formula	space group	case	method	remark	result	experiment
rhombohedral CdPbSeTe	R3m, rhombohedral	+3% uniaxial strain along [11-20]	DFT-r2SCAN	-	cell length a 4.333 angstrom; length of lattice vector c 20.97 angstrom; density 7.544 g/cm³; mean nearest-neighbor separation 2.945 angstrom; d_min(Pb–first shell) 3.078 angstrom; d_max from Pb to its first coordination shell 3.239 angstrom	-
2H-copper scandium oxide	P63/mmc, hexagonal	-	GW (G₀W₀@PBE)	-	calculated bandgap 3.45 eV	CuScO2 (3-layer polytype, R-3m): optical gap 3.88 eV (powder, UV-vis absorption spectra)
tetragonal BTO	-	-	rigid-ion Morse (force field)	doubtful; without LO-TO splitting	highest-frequency Γ mode without LO–TO splitting 644 cm⁻¹	highest zone-centre phonon 515 cm⁻¹ (single crystal, Raman)
trigonal Sc4PbTe7	P-3m1, trigonal	-	DFT-PBE	doubtful: it includes the strain energy of another functional's geometry	enthalpy of formation -1.03 eV atom⁻¹	-
hexagonal indium(III) nitride	P63/mmc, hexagonal	-	DFT-PBEsol	-	density 8.245 g/cm³; mean nearest-neighbor separation 2.344 angstrom; cell length a 3.235 angstrom; length of lattice vector c 11.45 angstrom; average distance from the In site to its 6 nearest neighbors 2.353 angstrom	InN (P63mc): density 6.81 g/cm³ (298 K)
monoclinic AlB4N3Sb2	Cm, monoclinic	-	DFT-PBEsol	-	density of states within about 0.2 eV of the Fermi energy 0.237 states/eV per atom	-
NbSiC2	P3m1	+2% biaxial strain in the (0001) plane	DFT-r2SCAN	-	out-of-plane strain normal to (0001) -1.304 %	-
tetragonal Sc2O2Se	I4/mmm, tetragonal	-	DFT-PBE	-	CBM effective mass 2.94 m_0	-
trigonal Al2GaSb2As	P3m1, trigonal	-	DFT-r2SCAN	-	volume per atom 27.0 A^3/atom	-
CoPdCu	P-3m1	-0.75% biaxial strain in the (0001) plane	DFT-PBEsol	doubtful	avg. in-plane stress (+ = tension) -2.948 GPa	-
monoclinic ordered PbS0.5Te0.5	C2/m, monoclinic	-1.5% uniaxial strain along [001]	DFT-PBEsol	doubtful: the gap is so narrow that the bands may be inverted	CBM effective mass 0.12 m_0	-
calcite-type FeBO3	R-3c	-	PBEsol+U	not the ground state	calculated bandgap 1.33 eV	-